{"formula": "Ac2ClNO", "sg": "P3m1", "case": "I substitutional on Cl, 1 in 9", "xc": "HSE06", "theoretical width of the largest electronic gap close to EF [eV]": 2.680, "theoretical E_gap (HOMO-LUMO) [eV]": 2.680}
{"formula": "Al2N3Sc", "sg": "P-6m2", "xc": "HSE06", "theoretical width of the largest electronic gap close to EF [eV]": 3.696, "theoretical E_gap (HOMO-LUMO) [eV]": 3.696}
{"formula": "sodium hexafluorozirconate", "sg": "P-31m", "case": "neutral native Na interstitial, 27-atom cell", "xc": "GGA-PBEsol", "theoretical width of the largest electronic gap close to EF [eV]": 6.953, "theoretical E_gap (HOMO-LUMO) [eV]": 0.000}
{"formula": "Al2InN4Sc", "sg": "Pmm2", "case": "neutral In monovacancy, 32-atom cell", "xc": "GGA-PBEsol", "theoretical width of the largest electronic gap close to EF [eV]": 1.589, "theoretical E_gap (HOMO-LUMO) [eV]": 0.000}
{"formula": "S4SiTl4", "sg": "Cc", "case": "Hg substitutional on Tl (site 1 of 4), 1 in 16", "xc": "HSE06", "theoretical width of the largest electronic gap close to EF [eV]": 1.062, "theoretical E_gap (HOMO-LUMO) [eV]": 0.617, "net spin magnetic moment per cell [Bohr magnetons]": 1, "maximum local spin moment [Bohr magnetons]": 0.214, "experiment": "undoped S4SiTl4 (phase not stated): band gap = 2.2 eV"}
{"formula": "AlPSSi", "case": "nanosheet", "xc": "HSE12s", "theoretical width of the largest electronic gap close to EF [eV]": 2.602, "theoretical E_gap (HOMO-LUMO) [eV]": 2.602}
{"formula": "K3PtH5", "sg": "P4/mbm", "case": "Ag substituting for Pt, 1 in 4", "xc": "optPBE-vdW", "theoretical width of the largest electronic gap close to EF [eV]": 1.680, "theoretical E_gap (HOMO-LUMO) [eV]": 0.328}
{"formula": "Mg3MnN3", "sg": "P3", "case": "neutral Mn monovacancy, 42-atom cell", "xc": "HSE06", "remark": "doubtful", "theoretical width of the largest electronic gap close to EF [eV]": 0.911}
{"formula": "delafossite silver aluminate", "sg": "R-3m", "case": "Mo substitutional on Al, 1 in 7", "xc": "DD-r²SCANH", "theoretical width of the largest electronic gap close to EF [eV]": 1.796, "theoretical E_gap (HOMO-LUMO) [eV]": 1.796, "net spin magnetic moment per cell [Bohr magnetons]": 3, "maximum local spin moment [Bohr magnetons]": 2.502, "experiment": "undoped AgAlO2 (3-layer polytype, R-3m): band gap = 3.2 eV (powder, diffuse reflectance)"}
{"formula": "GaN7Sc6", "sg": "I4/mmm", "xc": "DSH", "theoretical width of the largest electronic gap close to EF [eV]": 1.268, "theoretical E_gap (HOMO-LUMO) [eV]": 1.268}
{"formula": "SrPbCdO2Cl2", "sg": "Cm", "xc": "HISS", "theoretical width of the largest electronic gap close to EF [eV]": 4.437, "theoretical E_gap (HOMO-LUMO) [eV]": 4.437}
{"formula": "Al3AsP2", "sg": "P3m1", "case": "neutral Al antisite on the P site (site 1 of 2), 24-atom cell", "xc": "r²SCAN", "theoretical width of the largest electronic gap close to EF [eV]": 0.274, "theoretical E_gap (HOMO-LUMO) [eV]": 0.000}
{"formula": "AgSe3SrY", "sg": "Cmcm", "case": "S substitutional on Se (5-fold site), 1 in 18", "xc": "HSE06", "theoretical width of the largest electronic gap close to EF [eV]": 2.220, "theoretical E_gap (HOMO-LUMO) [eV]": 2.220}
{"formula": "m-zirconia", "case": "Ca substitutional on Zr, 1 in 8", "xc": "DD-RSH-CAM", "remark": "doubtful", "theoretical width of the largest electronic gap close to EF [eV]": 3.117, "experiment": "undoped ZrO2 (P21/c): band gap = 5.5 eV"}
{"formula": "CsPS3", "sg": "Immm", "case": "Sb substituting for S (5-fold site), 1 in 18", "xc": "LDA", "remark": "doubtful", "theoretical width of the largest electronic gap close to EF [eV]": 0.699}
{"formula": "HfK2Li2Se4", "sg": "C2/m", "xc": "optB86b-vdW", "theoretical width of the largest electronic gap close to EF [eV]": 1.046, "theoretical E_gap (HOMO-LUMO) [eV]": 1.046}